We ran r²SCAN on orthorhombic Ti$_{3}$MoAl$_{2}$ (Cmmm) and found that its lattice constant a is 4.528 angstrom, its unit-cell edge length b is 13.58 angstrom, its c lattice constant is 6.239 angstrom, its calculated density is 5.082 g cm⁻³, its ⟨d$_{NN}$⟩ is 2.711 angstrom and its mean Al–neighbor distance (8 nearest neighbors) is 2.773 angstrom.
We ran r2SCAN+rVV10 on Fe on the Se site (Fe$_{\mathrm{Se}}$) (site 1 of 2) in epsilon-InSe (doped with 6.25% iron) and found that its calculated largest E$_{g}$ near the Fermi energy is 0.508 eV and its calculated HOMO-LUMO gap is 0.000 eV. In the lab, undoped InSe (P-6m2) shows a band gap of 1.31 eV (4 K, near-band-edge photoluminescence peak).